Simulation summary

Calculations on Ga4Al3P6As (space group R3m) (-0.5% biaxial strain in the (10-10) plane) with PET-OMAD-S (machine-learned potential) yield an E_strain of 0.508 meV/atom and a mean in-plane stress σ_∥ (positive = tensile) of -0.788 GPa.
With LDA (VWN), we obtain for triiron aluminide (Fe₃Al) (space group #139) (spin-restricted) a computed bandgap of 0.00 eV. In experiments on Fe3Al (Fm-3m), the band gap is 0 eV (metallic, no gap).
With MS-PBEl, we obtain for tetragonal CHN (space group #107) a conduction-band effective mass of 1.11 m_0.
With PBEsol, we obtain for Mg₂OS (space group #59) a volume of 13.8 A^3/atom.
Calculations on InGa₃Al₂As₂Sb₄ (space group #1) (P1 ordered phase, 43% dissimilar pairs) with r2SCAN yield a volume of 27.8 A^3/atom.
Calculations on LaCoGeN (space group P4/nmm) with PBEsol yield a DOS near E_F (about ±0.2 eV) of 0.514 states/eV per atom.
Calculations on MgHf3N4 (space group I4/mmm) with N12 yield a computed bandgap of 0.00 eV.
With PBEsol, we obtain for Cd₅OTe₄ (space group #119) a volume of 29.4 A^3/atom.
With LDA, we obtain for In (space group Fm-3m) a DOS near E_F (about ±0.2 eV) of 0.419 states/eV per atom, a ⟨v_F⟩ of 15.24 10⁵ m/s and an energy per atom referenced to the I4/mmm structure of 0.62 meV/atom.
Calculations on AlPd₆Te (space group #123) with r2SCAN yield a DOS near E_F (about ±0.2 eV) of 0.514 states/eV per atom, a G_H of 45.05 GPa, a polycrystalline Young's modulus (Hill) of 123.5 GPa, a C11 of 208.6 GPa, a C12 of 138.8 GPa and a C13 of 136.2 GPa.
Calculations on YSc₂Au₃ (space group #123) with PET-OMAD-S (machine-learned potential) yield a lowest zone-centre optic mode frequency (negative when imaginary) of 51.06 cm^-1.
Calculations on W₃B₄ (space group #71) with HSE06 yield a ΔH_f of -0.25 eV per atom.
With PBEsol, we obtain for Mo₃Co₄Sn₂ (space group #164) (+2.25% [11̄00]/[0001] shear strain) a magnetization M of 0.59 μB/atom.
With PBEsol+DMFT, we obtain for dicalcium cuprate (Ca₂CuO₃) (space group #71) (pressurized to 15 GPa) a maximum dynamically screened moment of a d shell in the paramagnetic state of 0.304 μB, a maximum equal-time d-shell moment of 0.818 μB and a QP mass enhancement of 2.665.
Calculations on SnAg₂SbBi₂ (space group #8) with r2SCAN yield a DOS near E_F (about ±0.2 eV) of 0.377 states/eV per atom.
With r2SCAN+D3(BJ)-ATM, we obtain for C₈H₆N₂S₆ (space group #14) (pressurized to 0.5 GPa) a directional harmonic mean hole mass ⟨1/m_h*⟩⁻¹ of 1.028 m_0.
Calculations on AgCu₅P (space group #123) (under biaxial strain of +2.4% in the (100) plane) with vdW-DF2 yield a volume of 15.4 A^3/atom.
Calculations on MnAl2Sn (space group P63/mmc) with MACE-MPA-0 (machine-learned potential) yield a ΔH_f of 0.02 eV per atom.
With rVV10, we obtain for WMo₂S₃Se₃ (space group #8) a computed E_g (direct) of 1.304 eV.
Calculations on Ti7Ga2O6 (space group C2/m) with PET-OMat-S (machine-learned potential) yield a bulk modulus B_0 of 160 GPa.
With PBEsol, we obtain for Ba₄Al (space group #87) a volume of 47.4 A^3/atom.
With HSE06, we obtain for Pb₂Bi₂S₅ (space group #164) (P3̄m1 ordered phase, 29% dissimilar pairs) a computed bandgap of 1.22 eV.
With r2SCAN+D3(BJ), we obtain for ZnHg3P8 (space group C2/m) (-0.75% biaxial strain in the (100) plane) a volume of 19.8 A^3/atom.
Calculations on Cd₂HgS₂Se (space group #44) with PBEsol yield a θ_D from elastic constants of 186.1 K.
With sX-LDA, we obtain for BaSrLaTaO₆ (space group #8) (+3% [001] uniaxial strain, lateral dimensions fixed) a computed bandgap of 4.76 eV.
Calculations on CaAgAs (space group #109) with SCAN yield a volume of 23.0 A^3/atom. In the lab, CaAgAs (P-62m) shows a volume of 21.32 Å³/atom (diffraction).
Calculations on brownmillerite C2A (pressurized to 4 GPa) with HSE06 (remark: doubtful) yield a directional harmonic mean hole mass ⟨1/m_h*⟩⁻¹ of 1.226 m_0.
With MACE-MPA-0 (machine-learned potential), we obtain for InGaTeS₅ (space group #1) a volume of 29.1 A^3/atom.
With r2SCAN, we obtain for metallic rhodium (Rh) (space group #166) (pressurized to 3 GPa) a DOS near E_F (about ±0.2 eV) of 1.463 states/eV per atom and a ⟨v_F⟩ of 4.159 10⁵ m/s.
With HSE12s, we obtain for Ge2Te (space group Cmcm) (on the lattice of Si2Te) a DOS near E_F (about ±0.2 eV) of 0.111 states/eV per atom.
With DD-RSH-CAM, we obtain for half-Heusler TiPtGe (+1.5% [110] uniaxial strain, lateral dimensions fixed) a computed bandgap of 1.33 eV.
Calculations on RbBrF₂ (space group #166) with AM05 yield a C44 of 0.04 GPa.